Simulation summary

NaNbO3 (Amm2, orthorhombic)
functional: r2SCAN
calculated direct gap Eg,dir: 3.432 eV
measured: NaNbO3 (Pbcm): smallest direct gap = 4.45 eV (295 K, spectroscopic ellipsometry)

Co3PtSi4 (R3, rhombohedral)
functional: PBEsol
remark: doubtful: it includes the strain energy of another functional's geometry
ΔHf: -0.59 eV per atom

ZrPdSn (F-43m, cubic), (111) in-plane biaxial strain of -0.75%
functional: PBE
remark: without LO-TO splitting
ω_max(Γ): 194 1/cm

PbZrO2Se (P4/mmm, tetragonal)
functional: MACE-MPA-0 (machine-learned potential)
remark: without LO-TO splitting
ω_max(Γ): 359 1/cm

BaCaTiZrO6 (F-43m, cubic), constrained to the SrCaTiZrO6 lattice
functional: r2SCAN
mean nearest-neighbour distance: 2.134 Å
average of the 12 shortest interatomic distances from the Ba site: 2.834 Å

Co3NiSi8 (Cmmm, orthorhombic), 15 GPa
functional: PBEsol
DOS within ~0.4 eV of EF: 0.235 states/eV per atom

FePd6In (P4/mmm, tetragonal), constrained to the FePd6Au lattice
functional: LDA
magnetic moment per atom: 0.52 μB per atom

MgCdS2 (R-3m, rhombohedral), uniaxially strained by -1.6% along [11-20]
functional: PBE
static relative permittivity: 24.3

Mn2ZrTiO6 (R3)
functional: LAK
effective mass of electrons: 2.58 m₀

InGaAs2 (P1, triclinic)
functional: PBE
mean atomic volume: 26.6 Å³ per atom

InAl2Bi3 (P3m1, trigonal)
functional: PET-OMat-S (machine-learned potential)
compression modulus: 35 GPa

hexagonal GaP, (0001) in-plane biaxial strain of +1%
functional: PBE
remark: doubtful
average high-frequency dielectric constant: 10.46
n∞ (orientational average): 3.234
measured: unstrained GaP (F-43m): electronic permittivity = 9.11 (300 K), refractive index = 3.31 (typical value)

FeCoPt2 (I-4m2, tetragonal), constrained to the FeCoNi2 lattice
functional: r2SCAN
DOS within ~0.2 eV of EF: 0.561 states/eV per atom
Fermi-surface average of vF: 3.812 10⁵ m/s
degree of spin polarisation around EF: -29.60 %
max. atomic spin moment ms: 2.885 μ_B

Ta2Nb3C5 (Immm), +1.5% uniaxial strain along [100]
functional: PBE
DOS within ~0.2 eV of EF: 0.357 states/eV per atom

TiNiAl2 (Fm-3m), at 4.5 GPa
functional: PBE
DOS within ~0.2 eV of EF: 1.007 states/eV per atom
Fermi-surface average of vF: 2.237 10⁵ m/s
degree of spin polarisation around EF: 5.98 %

SrCaTi2O6 (I-42m, tetragonal), (001) in-plane biaxial strain of -2.4%
functional: PBEsol
remark: doubtful
effective mass of electrons: 0.89 m₀

TlBiS2 (R-3m), +1.5% biaxial strain in the (0001) plane
functional: PBE
E_strain: 2.735 meV per atom
average in-plane stress (tensile positive): 1.057 GPa

LuInO3 (C2/m, monoclinic)
functional: WC
ΔHf: -2.56 eV per atom

La2Ag4TlCd (P4/mmm, tetragonal), applied [001]–[110] shear of +1.8%
functional: vdW-DF-cx
calculated bandgap energy: 0.00 eV

WCSe, sheet, +3% biaxial strain in its plane
functional: PBEsol
ionisation energy: 4.27 eV

Ga2AlN3 (Imm2, orthorhombic), uniaxially strained by +1% along [010]
functional: PBEsol
lowest optical phonon frequency at Γ (imaginary shown as negative): 175.0 1/cm
average high-frequency dielectric constant: 5.460
n∞ (orientational average): 2.337

Sn2SSe3 (P3m1, trigonal)
functional: PBE+D3(BJ)
a-axis lattice constant: 3.793 Å
lattice parameter c: 11.89 Å
mass density: 5.678 g/cm3
mean nearest-neighbour distance: 2.683 Å
shortest bond length from Sn to its first coordination sphere: 2.623 Å
longest center-to-vertex distance in the Sn coordination polyhedron: 2.717 Å

RuCo2NiSi8 (R3m, rhombohedral)
functional: LAK
remark: doubtful: it includes the strain energy of another functional's geometry
ΔHf: -0.19 eV per atom

CaHgF2I2 (R-3m, rhombohedral)
functional: PET-MAD-S 1.6+D3(BJ) (machine-learned potential)
ΔHf: -1.83 eV per atom